First-principles data

Compound & Space group & Case & measured & Method & Remark & Result \\
\hline
Mo2SSe3 & P3m1 & point defect S_Se⁰ (site 1 of 3), supercell of 24 atoms & - & HSE06@PBE & - & calculated widest gap near the Fermi level 1.172 eV; calculated gap between filled and empty levels 1.172 eV \\
SiO2 & Pna21 & neutral H interstitial, 24-atom cell & undoped SiO2 (phase not stated): band gap 9.0 eV (indirect) & HSE06@PBE & - & calculated widest gap near the Fermi level 5.380 eV; calculated gap between filled and empty levels 5.380 eV; net spin moment of the cell 1 μB; largest spin moment on one atom 0.263 μB \\
HgCdSSe & P3m1 & point defect I_Se, sublattice concentration 1/9 & - & LAK & - & calculated widest gap near the Fermi level 0.481 eV; calculated gap between filled and empty levels 0.000 eV \\
greenockite (CdS) & - & point defect Ga_Cd, sublattice concentration 1/18 & undoped CdS (wurtzite, P63mc): band gap 2.42 eV (at Γ) & DFT-PBEsol & - & calculated widest gap near the Fermi level 1.013 eV; calculated gap between filled and empty levels 0.000 eV \\
MoWS4 & P-6m2 & - & MoWS4 (alloy, P63/mmc): band gap 1.4 eV (photoluminescence at ambient conditions) & DFT (LDA) & - & calculated widest gap near the Fermi level 0.742 eV; calculated gap between filled and empty levels 0.742 eV \\
MoWO4 & - & point defect Nb_Mo in a sheet, sublattice concentration 1/6 & - & DFT-r2SCAN & doubtful: the moment doesn't fit the electron count, so bands are partly filled on this k-mesh & calculated widest gap near the Fermi level 0.909 eV; calculated gap between filled and empty levels 0.000 eV \\
rutile HfO2 & - & - & HfO2 (phase not stated): band gap 5.8 eV (approximate value) & HSE06@PBE & - & calculated widest gap near the Fermi level 5.834 eV; calculated gap between filled and empty levels 5.834 eV \\
W3MoSe8 & Imm2 & - & - & rVV10 & - & calculated widest gap near the Fermi level 0.877 eV; calculated gap between filled and empty levels 0.877 eV \\